First-principles data

Crystal, Space group, Method, Volume [Å^3/atom], lab value
dhcp K, -, PET-OMAD-S (machine-learned potential), 71.0, "K (Im-3m): volume 72.23 Å³/atom (78 K, diffraction)"
1T-PtSe2, P-3m1, rev-vdW-DF2, 20.6, volume 20.18 Å³/atom (diffraction)